- kagome-staircase Ni3V2O8: HSE06 volume per atom 10.7 A^3/atom; vs measured: volume 10.70 Å³/atom (299 K, diffraction)
- TiBi2 in Fddd: r²SCAN volume per atom 24.3 A^3/atom
- orthorhombic strontium scandium sulfide SrSc2S4 in Cmcm, no. 63: r²SCAN+rVV10 volume per atom 21.5 A^3/atom; vs measured: SrSc2S4 (Pnma): volume 21.44 Å³/atom (diffraction)
- rhombohedral hafnium zirconium nitride Hf3Zr5N8 in R-3m, no. 166: r²SCAN volume per atom 11.9 A^3/atom